NiWO4 in P21/c, (001) surface, 7.5 Å film
functional: HSEsol
remark: doubtful: the cell's symmetry or starting geometry may have kept it from a lower structure
E_vac − E_CBM: 4.8 eV

CuAuO2 in P63/mmc, hexagonal, nitrogen dopant on an oxygen site (N_{O}), 1 in 16
functional: BEEF-vdW
density of states N(E) averaged over approximately EF ± 0.4 eV: 0.620 states/eV per atom
spin polarization near the Fermi level: 3.72 %
total spin magnetic moment of the cell: 8.418 Bohr magnetons
maximum local spin moment: 0.690 Bohr magnetons

Ag2HfS2Se in C2/m
functional: PET-OMAD-S (machine-learned potential)
E_form: -0.7 eV per atom

Y4In2O in I4/mmm, tetragonal, neutral yttrium-on-indium antisite defect (Y_{In}), 35-atom cell, from the pure elements
functional: r2SCAN meta-GGA
formation energy E_f: 3.6 eV

Ta3W5 in Im-3m, cubic, zirconium dopant on a tantalum site (Zr_{Ta}), 1 in 12
functional: r2SCAN meta-GGA
ΔE_sub: 1.0 eV

VPt4 in I4/m, tetragonal, (110) surface, 4.3 Å film
functional: DFT (PBEsol)
work function φ: 5.5 eV

UPO4Cl in Cmcm, orthorhombic, (001) surface, 3.5 Å film
functional: PBEsol+SOC
ionisation energy: 4.9 eV

caesium calcium bromide (CsCaBr3) in Cmcm, orthorhombic, (100) surface, 6.4 Å film
functional: r2SCAN meta-GGA
surface energy per unit area: 0.3 J/m2

LaAu2In2 in I4/mmm, tetragonal, (100) surface, 8.7 Å film
functional: MACE-MPA-0 (machine-learned potential)
surface energy per unit area: 0.7 J/m2

ZrRh5P in P4/mmm, tetragonal, neutral missing rhodium atom (V_{Rh}) (12-fold site), 28-atom cell, from the pure elements
functional: DFT (PBEsol)
formation energy E_f: 2.3 eV

HgTl in Pm-3m, (110) surface, 5.3 Å film
functional: DFT (PBEsol)
work function φ: 3.9 eV

Ru3Co7Cu4 in P3m1, trigonal, palladium dopant on a copper site (Pd_{Cu}) (next to 3 Co, 6 Cu and 3 Ru), 25% Pd
functional: DFT (PBEsol)
lattice parameter a: 2.579 Å
cell length c: 28.52 Å
⟨dNN⟩ (dopant site, 12-fold coordination): 2.636 Å
per-atom volume change ΔV/V0: 2.112 %

Ca5Zn4Ga in P4/mmm, tetragonal, (101) surface, 14.2 Å film
functional: DFT (PBEsol)
surface energy per unit area: 0.9 J/m2

TbHO2 in P21/m, monoclinic
functional: HSEsol
maximum local spin moment: 5.909 Bohr magnetons
observed: ordered moment = 8.02 μB (for Tb, at 4.2 K, by neutron diffraction, on a powder)

InBiS2 in C2/m, monoclinic, (010) surface, 5.6 Å film
functional: DFT-LDA
ionisation energy: 5.3 eV

CrFeSi in F-43m, cubic, (110) surface, 5.6 Å film
functional: r2SCAN meta-GGA
remark: doubtful
magnetization M: 0.4 μB/atom

Ba2Sr2PBr5 in Immm, orthorhombic
functional: OFR2
remark: doubtful: it includes the strain energy of another functional's geometry
E_form: -2.2 eV per atom

IrNi7 in Fm-3m, cubic, zinc dopant on a nickel site (Zn_{Ni}) (next to 2 Ir and 10 Ni), 1 in 28
functional: HSE06 hybrid DFT
density of states N(E) averaged over approximately EF ± 0.4 eV: 0.323 states/eV per atom
spin polarization near the Fermi level: -33.81 %
total spin magnetic moment of the cell: 26.97 Bohr magnetons
maximum local spin moment: 1.123 Bohr magnetons

NbPd2Al3 in P4/mmm, tetragonal, (101) surface, 5.6 Å film
functional: DFT (PBEsol)
work function φ: 4.5 eV

Heusler HfNi2Al in Fm-3m, (110) surface, 10.6 Å film
functional: DFT (PBEsol)
density of states N(E) averaged over approximately EF ± 0.2 eV: 0.615 states/eV per atom

Pd5Cd in P4/mmm, tetragonal
functional: DFT (PBEsol)
density of states N(E) averaged over approximately EF ± 0.4 eV: 1.216 states/eV per atom

In3Ga5P5As3 in Pmm2, neutral As-on-In antisite (next to 4 P), 32-atom cell
functional: HSE06 hybrid DFT
computed widest gap in the density of states around EF: 0.657 eV
computed E_gap (HOMO-LUMO): 0.657 eV

FeCo5Ga6 in Immm, orthorhombic, (001) surface, 6.0 Å film
functional: r2SCAN meta-GGA
magnetization M: 0.6 μB/atom

tellurium(VI) oxide (TeO3) in C2/m, monoclinic, 2D slab, 3 layers
functional: r²SCAN+D3(BJ)
E_vac − E_CBM: 6.5 eV

Ta3W2Mo3P8 in Pm, monoclinic
functional: HSE06 hybrid DFT
density of states N(E) averaged over approximately EF ± 0.4 eV: 0.331 states/eV per atom

L12 VCo3, niobium dopant on a cobalt site (Nb_{Co}), 8.33% Nb
functional: BEEF-vdW
density of states N(E) averaged over approximately EF ± 0.4 eV: 1.140 states/eV per atom

Sc6Si2GeBr6 in C2/m, monoclinic
functional: r²SCAN+D3(BJ)
mean atomic volume: 24 A^3/atom

beta-lutetium disilicate, tin dopant on a lutetium site (Sn_{Lu}), 1 in 6
functional: r²SCAN+D3(BJ)
total spin magnetic moment of the cell: 1 Bohr magnetons
maximum local spin moment: 0.244 Bohr magnetons

CsCl-type RhZn
functional: r²SCAN+SOC
computed bandgap: 0.0 eV

W3Mo5 in P4mm, Pb substituting for Mo (site 2 of 4), 1 in 20
functional: r2SCAN meta-GGA
ΔE_sub: 2.7 eV

La3YIn4 in P4/mmm, tetragonal, zinc dopant on an indium site (Zn_{In}) (8-fold site), 1 in 16
functional: r²SCAN+SOC
remark: doubtful: it includes the strain energy of another functional's geometry
ΔE_sub: 0.6 eV

SiN2 in Pa-3, cubic, (001) surface, 11.1 Å film
functional: HSEsol
E_vac − E_CBM: 2.0 eV